Computed values

crystal  symmetry  theory  remark  result  lab value
cubic AlSb (aluminium antimonide)  No. 216  RPBE  -  elastic constant C33 73.7 GPa; elastic constant C44 36.2 GPa; elastic constant C66 36.2 GPa  C44 = 40.76 GPa
A15 SnV3  -  PET-OMat (a learned potential that was trained on PBE), at its own relaxed structure and not DFT's  -  volume 15 Å³/atom  volume = 15.39 Å³/atom (diffraction)
tetragonal ZrSiS (zirconium silicon sulfide)  No. 129  revPBE+D3  -  lattice constant a 3.496 Å; lattice constant c 7.977 Å  a = 3.546, c = 8.055 Å (tetragonal layered)
B11 AgTi  No. 129  BEEF-vdW  -  volume 18 Å³/atom  AgTi (P4/mmm): volume = 17.17 Å³/atom (diffraction)
monoclinic KLuW2O8 (KLuW)  No. 15  r2SCAN meta-GGA  the highest polar mode's  TO phonon at Γ 927 cm⁻¹  -
body-centered cubic wolfram  -  HSEsol  -  Debye temperature 409 K  Debye temperature = 400 K (calorimetric, low-temperature limit)
smithsonite (zinc(II) carbonate)  -  GGA-PBE  -  calculated band gap 3.6 eV  -
monoclinic Ta2Rb3AsS11  No. 9  HSE06 hybrid DFT  -  formation energy -0.9 eV/atom  -
antifluorite dilithium telluride  -  PBE0  -  calculated band gap 3.8 eV  -
chiolite Al3Na5F14  -  GGA-PBE  -  calculated least direct gap 6.55 eV  -
orthorhombic thulium orthoferrite  -  r2SCANh  in its own antiferromagnetic order; 4f moments left out  net magnetic moment 0.0 μB/atom  -
B2 iron monoaluminide  -  rev-vdW-DF2  -  lattice constant a 2.859 Å  a = 2.903 Å (CsCl type)
cubic Laves phase Ir2Y  -  PBE0  -  lattice constant a 7.517 Å  a = 7.524 Å (diffraction)
ZnSO4·7H2O  P212121  r2SCAN+D3  -  bulk modulus 29 GPa  -
zircon-type holmium vanadate  -  revTPSS  -  elastic constant C33 315 GPa; elastic constant C44 46.4 GPa; elastic constant C66 17.2 GPa  C33 = 310.5 GPa, C44 = 48.5 GPa, C66 = 16.1 GPa
Ni2SiO4  Fd-3m  r2SCAN+D4  -  elastic constant C33 391 GPa; elastic constant C44 106 GPa; elastic constant C66 106 GPa  C44 = 106 GPa (single crystal, 293 K, Brillouin spectroscopy)
hexagonal Lu5Ge3  No. 193  GGA-PBE  -  lattice constant a 8.293 Å; lattice constant c 6.217 Å  a = 8.24, c = 6.17 Å (hexagonal)
tetragonal PbTl4Te3  No. 140  B3LYP  -  formation energy -0.4 eV/atom  -
rhombohedral VCl3 (vanadium trichloride)  No. 148  HSEsol  -  net magnetic moment 0.5 μB/atom  -
skutterudite Ru4PrP12  -  PBE+D3  -  bulk modulus 178 GPa  bulk modulus = 207 GPa (filled skutterudite)
chalcopyrite cadmium silicon diphosphide  -  r2SCAN, harmonic  -  highest phonon at Γ with LO-TO splitting 503 cm⁻¹  -
alunite (KAl3S2O14H6)  -  GGA-PBEsol  -  bulk modulus 62 GPa  -
Cr3C2  Pnma  RPBE  -  lattice constant a 5.512 Å; lattice constant b 2.803 Å; lattice constant c 11.530 Å  a = 5.533, b = 2.829, c = 11.472 Å (diffraction, on the paper's own axes)
Ca2Ta2O7  C2  GGA-PBE  of the electrons alone, at long wavelengths  refractive index 2.15; birefringence 0.0152  -